First-principles data

Na2PdH4 (I4/mmm) by LAK → theoretical bandgap energy 2.5 eV
KFeMo2O8 (P-3m1), (10-10) surface, 4.9 Å film by r2SCAN → IP 5.7 eV
2H-silicon carbide, selenium substituting for carbon (Se(C)), 1 in 36 by Hartree-Fock (remark: doubtful) → total spin magnetic moment of the cell 2 μ_B
B13C2 (No. 166) by TM → mean density of states in a window of roughly ±0.4 eV centred on E_F 0.232 states/eV per atom
Ru5WSc4 (No. 123) by r2SCAN → mean atomic volume 16 Å³/atom
Sc5Si2Te (No. 69), selenium substituting for tellurium (Se(Te)), 1 in 4 by PBEsol → mean density of states in a window of roughly ±0.4 eV centred on E_F 1.256 states/eV per atom
Ga2In2S3Se (No. 160), neutral selenium vacancy (V(Se)), 32-atom cell, from the pure elements by HSE06+D3(BJ) (remark: doubtful: it includes the strain energy of another functional's geometry) → defect formation energy 3.6 eV
MgS2C2O6F6 (No. 148) by HSE06+D3 → cell parameter a 5.019 angstrom, c lattice constant 30.70 angstrom, density ρ 2.397 g/cm^3, mean nearest-neighbour distance 1.423 angstrom, average layer spacing d_avg 10.23 angstrom; vs lab value: a = 5.049, c = 31.033 Å (synchrotron X-ray powder diffraction)
CoSeS (No. 156), nanosheet, 2 layers by HSE06 (remark: doubtful) → work function φ 5.9 eV
Ti2WHfO8 (No. 65), neutral titanium vacancy (V(Ti)), 24-atom cell, from the pure elements by PBEsol → defect formation energy 4.5 eV
In2CuNi2 (10-10) surface (No. 164), 3.6 Å film by HSE06 (remark: doubtful: it includes the strain energy of another functional's geometry) → E_surf 1.4 J/m²
InZnHf2, (110)-oriented film, about 8 Å thick, with Ga for the outermost In by HSE06 → mean density of states in a window of roughly ±0.2 eV centred on E_F 0.717 states/eV per atom
HgMgZn2Te4 (Pm) by PBEsol → average distance between Zn and its 4 nearest neighbours 2.638 angstrom, average distance between Mg and its 4 nearest neighbours 2.774 angstrom
Nb2Zr2CN3 (No. 160) by r2SCAN+D3(BJ)-ATM → mean density of states in a window of roughly ±0.2 eV centred on E_F 0.314 states/eV per atom
scheelite-type yttrium orthovanadate, antimony substituting for yttrium (Sb(Y)), 1 in 4 by HSE06 → theoretical largest energy gap near the Fermi level 3.266 eV, theoretical occupied-unoccupied gap 3.266 eV; vs lab value: undoped YVO4 (I41/amd): band gap 3.5 eV (host of activated phosphor)
BiSnAg2Au2 (No. 107), neutral bismuth vacancy (V(Bi)), 30-atom cell by r2SCAN → mean density of states in a window of roughly ±0.4 eV centred on E_F 0.341 states/eV per atom
Ba2Pt3PdGa4 (C222), neutral Pt-on-Ga antisite (site 2 of 3), 30-atom cell, from the pure elements by WC (remark: doubtful: it includes the strain energy of another functional's geometry) → defect formation energy 0.6 eV
Rh9La2Sr (No. 166), neutral rhodium vacancy (V(Rh)) (site 3 of 3), 36-atom cell by r2SCAN → mean density of states in a window of roughly ±0.4 eV centred on E_F 0.967 states/eV per atom
Ga2AlCu2Sc (No. 66) by HSE06 → heat of formation -0.3 eV atom⁻¹
Al2CaSe4 (No. 66), silicon substituting for aluminum (Si(Al)), 1 in 12 by MS0 (remark: doubtful: it includes the strain energy of another functional's geometry) → energy of substitution 3.2 eV
Al4ZnAs4Se (No. 160) by rSCAN → conduction-band effective mass 0.34 m_e
In8P5As3 (No. 156), neutral indium vacancy (V(In)) (site 3 of 8), 48-atom cell by r2SCAN (remark: doubtful: the moment doesn't fit the electron count, so bands are partly filled on this k-mesh) → total spin magnetic moment of the cell 1.136 μ_B, largest atomic spin magnetic moment 0.488 μ_B
InAgAu2 (100) surface (No. 119), 10.2 Å film by r2SCAN → E_surf 0.9 J/m²
NbZr4HfN6 (No. 156), hydrogen substituting for nitrogen (H(N)) (site 6 of 6), 1 in 18 by r2SCAN+SOC → energy of substitution 1.9 eV